MS1 run on SrAlGaS4 in I222 finished: volume = 24.3 Å³ per atom
r²SCAN run on RbLiO in Pnma finished: volume = 16.9 Å³ per atom [expt.: volume = 17.11 Å³/atom (diffraction)]
r²SCAN run on MnAl3 in P4_2/mnm finished: volume = 16.0 Å³ per atom
HSE run on BaPbRhGe2 in Fmm2 finished: volume = 23.5 Å³ per atom
HSE run on AgBiSF2 in Cmcm finished: volume = 20.3 Å³ per atom
MACE-MPA-0 (machine-learned potential) run on cubic BAs in F-43m finished: volume = 13.9 Å³ per atom [expt.: volume = 13.63 Å³/atom (diffraction)]
GGA-PBEsol run on MgLa2Ir3Ga4 in P-4m2 finished: volume = 19.1 Å³ per atom
GGA-PBEsol run on CsLiTeBr4Cl2 in C2 finished: volume = 35.7 Å³ per atom